Computed values

r2SCAN predicts that GeSb2Te4 [R-3m] (uniaxial strain ∥ [1-100]: -2.25%) has a DOS near EF (about ±0.2 eV) of 0.322 states/eV per atom.
r2SCAN+rVV10 predicts that FeCl2 [R-3m] has a DOS near EF (about ±0.2 eV) of 0.697 states/eV per atom, a Fermi-surface average of vF of 1.677 10⁵ m/s, a spin polarization near the Fermi level of -100 % and a maximum spin magnetic moment on a single atom of 3.608 μB. Experimentally, it has an ordered moment of 4.5 μB (for Fe, neutron diffraction).